X1-Gd$_{2}$SiO$_{5}$; r2SCAN+rVV10; G: 64 GPa; elastic modulus: 167 GPa
ZrVGe in I4/mmm; r2SCAN+rVV10; G: 87 GPa; elastic modulus: 215 GPa
LaMg$_{4}$Cu$_{2}$ in P4$_{2}$/mnm; r2SCAN meta-GGA; G: 23 GPa; elastic modulus: 61 GPa
SrGaAlS4 in P4/nbm; r2SCAN meta-GGA; G: 24 GPa; elastic modulus: 61 GPa
Sc$_{4}$Pd$_{3}$In in R$\bar{3}$m; r2SCAN meta-GGA; G: 37 GPa; elastic modulus: 99 GPa
ZrCoGe$_{3}$ in Pbcm; r2SCAN meta-GGA; G: 80 GPa; elastic modulus: 200 GPa
Zr$_{4}$InGe$_{7}$ in I$\bar{4}$m2; r2SCAN meta-GGA; G: 75 GPa; elastic modulus: 185 GPa
HoTcAl in Imma; GGA-PBEsol; G: 59 GPa; elastic modulus: 154 GPa
Cu2ZnSnS4 in I-42m; r2SCAN+rVV10; G: 31 GPa; elastic modulus: 83 GPa
KTmHgS$_{3}$ in Cmcm; r2SCAN+rVV10; G: 16 GPa; elastic modulus: 41 GPa
Ba$_{3}$Zn$_{2}$In$_{3}$ in Cmcm; r2SCAN+rVV10; G: 17 GPa; elastic modulus: 43 GPa
Ta$_{5}$Ga$_{3}$ in I4/mcm; r2SCAN meta-GGA; G: 94 GPa; elastic modulus: 242 GPa
Hf3O3N2 in Cmcm; r2SCAN meta-GGA; G: 83 GPa; elastic modulus: 218 GPa
HgZr(AsO$_{4}$)$_{2}$ in C2/m; r2SCAN+rVV10; G: 30 GPa; elastic modulus: 74 GPa
SrEu$_{2}$Zn in Cmcm; r2SCAN+rVV10; G: 10 GPa; elastic modulus: 26 GPa
Li$_{2}$CaAu$_{3}$ in P6$_{3}$/mmc; r2SCAN meta-GGA; G: 20 GPa; elastic modulus: 53 GPa
ScRuSi in P-62m; r2SCAN meta-GGA; G: 108 GPa; elastic modulus: 268 GPa
L12 MgAg$_{3}$ in Pm$\bar{3}$m; r2SCAN meta-GGA; G: 24 GPa; elastic modulus: 67 GPa
Na2HPO3·5H2O in Pmn21; r2SCAN meta-GGA; G: 12 GPa; elastic modulus: 32 GPa
orthorhombic GdVO$_{3}$; r2SCAN+U; G: 90 GPa; elastic modulus: 234 GPa
Mn6Co5Ga in Cmmm; r2SCAN meta-GGA; G: 100 GPa; elastic modulus: 245 GPa
Ta$_{4}$Ni$_{2}$N in Fd$\bar{3}$m; r2SCAN meta-GGA; G: 127 GPa; elastic modulus: 328 GPa
Sr2Al2O5 in Ima2; r2SCAN+rVV10; G: 65 GPa; elastic modulus: 169 GPa
TiAuAl$_{2}$ in P4/mmm; r2SCAN+rVV10; G: 78 GPa; elastic modulus: 197 GPa
Li$_{4}$Ni$_{2}$Si$_{3}$O$_{10}$ in C2/c; r2SCAN+U; G: 50 GPa; elastic modulus: 127 GPa
Mn3Fe9Co in P1; r2SCAN meta-GGA; G: 71 GPa; elastic modulus: 180 GPa
β-Er$_{2}$Si$_{2}$O$_{7}$; r2SCAN meta-GGA; G: 67 GPa; elastic modulus: 177 GPa [experiment: Young's modulus = 182 GPa (beta (type C), ceramic, 300 K, nanoindentation)]
YAuBi in F$\bar{4}$3m; r2SCAN meta-GGA; G: 4 GPa; elastic modulus: 13 GPa
GaZr$_{6}$N$_{4}$ in Cmcm; GGA-PBEsol; G: 106 GPa; elastic modulus: 269 GPa
SrV$_{10}$O$_{15}$ in Cmce; r2SCAN+U; G: 85 GPa; elastic modulus: 219 GPa
La3NiZn3 in Cmcm; r2SCAN meta-GGA; G: 15 GPa; elastic modulus: 42 GPa
Hf$_{4}$SiN$_{3}$ in P6$_{3}$/mmc; r2SCAN meta-GGA; G: 121 GPa; elastic modulus: 308 GPa